{"formula": "B₂CSe", "sg": "I-42d", "xc": "DFT-PBEsol", "volume [Å3/atom]": 9.7}
{"formula": "CoNiV2Sb4", "sg": "P-3m1", "case": "-0.75% biaxial strain in the (0001) plane", "xc": "DFT-r2SCAN", "volume [Å3/atom]": 18.1}
{"formula": "Ta2CoCu", "sg": "I4/mmm", "xc": "EAM (force field)", "volume [Å3/atom]": 13.9}
{"formula": "Sr₃RuO₆ (strontium ruthenium oxide)", "sg": "R-3", "xc": "DFT-PBEsol", "volume [Å3/atom]": 15.5}
{"formula": "CrB-type YGe", "sg": "Cmcm", "xc": "PET-OMAD-S (machine-learned potential)", "volume [Å3/atom]": 22.0}
{"formula": "L12 Rh₃V", "case": "-1.6% (001) biaxial strain", "xc": "r2SCAN+rVV10", "volume [Å3/atom]": 13.2, "observed": "unstrained Rh3V (Pm-3m): volume 13.66 Å³/atom (diffraction)"}
{"formula": "ZrPdSn intermetallic", "sg": "Pnma", "xc": "PET-OMAD-S (machine-learned potential)", "volume [Å3/atom]": 19.2, "observed": "ZrPdSn (F-43m): volume 21.05 Å³/atom (diffraction)"}
{"formula": "ZnSe (zinc selenide)", "sg": "P6₃/mmc", "xc": "DFT-r2SCAN", "volume [Å3/atom]": 19.0, "observed": "ZnSe (F-43m): volume 22.55 Å³/atom (diffraction)"}
{"formula": "Ba₆MgCu intermetallic", "sg": "I4/mmm", "xc": "DFT-PBEsol", "volume [Å3/atom]": 45.7}
{"formula": "As2Se3", "sg": "C2/m", "case": "at 3 GPa", "xc": "rev-vdW-DF2", "volume [Å3/atom]": 22.1, "observed": "As2Se3 (C2/m) at ambient pressure: volume 23.13 Å³/atom (diffraction)"}
{"formula": "MoNi3", "sg": "Pm-3n", "xc": "DFT-PBEsol", "volume [Å3/atom]": 11.6, "observed": "MoNi3 (Pmmn): volume 11.90 Å³/atom (diffraction)"}
{"formula": "Rb₂ZnS₂ (rubidium zinc sulfide)", "sg": "Ibam", "xc": "PET-OMAD-S (machine-learned potential)", "volume [Å3/atom]": 28.1}
{"formula": "TiAgAl₃ intermetallic", "sg": "P3m1", "case": "external pressure of 10 GPa", "xc": "PET-MAD-S 1.6 (machine-learned potential)", "volume [Å3/atom]": 16.4}
{"formula": "Ge₅Si₄C", "sg": "Imm2", "case": "+1.5% (001) biaxial strain", "xc": "MACE-MPA-0 (machine-learned potential)", "volume [Å3/atom]": 19.8}
{"formula": "ReMo₂SSe₅", "sg": "Cm", "case": "external pressure of 2 GPa", "xc": "r2SCAN+D3(BJ)", "volume [Å3/atom]": 19.1}
{"formula": "CoSn₈ intermetallic", "sg": "P-62m", "xc": "PET-OMat-S (machine-learned potential)", "volume [Å3/atom]": 25.9}